DFT results

1. rhombohedral Al4C3: r2SCAN+rVV10 volume 11.4 Å³/atom [lab value: volume 11.42 Å³/atom (diffraction)]
2. YMn2GaGe [I4mm]: DFT (r2SCAN) D_calc 6.25 g cm⁻³, formation energy with respect to competing phases -17 meV atom⁻¹, E_coh 4.02 eV atom⁻¹, total DOS at the Fermi energy 0.44 per eV per atom
3. CuFeO2 [Pmc21]: hybrid DFT (HSE06) calculated minimum direct band gap 1.90 eV, D_calc 5.28 g cm⁻³, formation energy with respect to competing phases 106 meV atom⁻¹ [lab value: CuFeO2 (delafossite, R-3m): density 5.41 g/cm³ (natural mineral)]
4. ZrNbWN5 [Cmc21]: DFT (r2SCAN) D_calc 6.89 g cm⁻³, E_coh 6.54 eV atom⁻¹